Calculated properties

r²SCAN predicts that lithium incorporated on the magnesium sublattice in Mg2LaPt (#63) (1 out of 12) has a DOS within ~0.4 eV of EF of 0.546 states/eV per atom. Measurements on MnSb2O6 (P321) find a band gap of 1.78 eV (nanostructure, photoacoustic spectroscopy). AM05 predicts that the neutral manganese self-interstitial in PbSb2O6-type MnSb2O6 (supercell size: 27 atoms) has a computed largest Eg near the Fermi energy of 0.336 eV and a computed occupied-unoccupied gap of 0.336 eV. HISS predicts that a SrGa2Al(110) slab (#62) (9.1 Å thin film) (remark: doubtful: it includes the strain energy of another functional's geometry) has a γ_surf of 0.95 J m-2. GGA-PBEsol predicts that LaAu2Zn2 (#139) has a DOS within ~0.2 eV of EF of 0.564 states/eV per atom.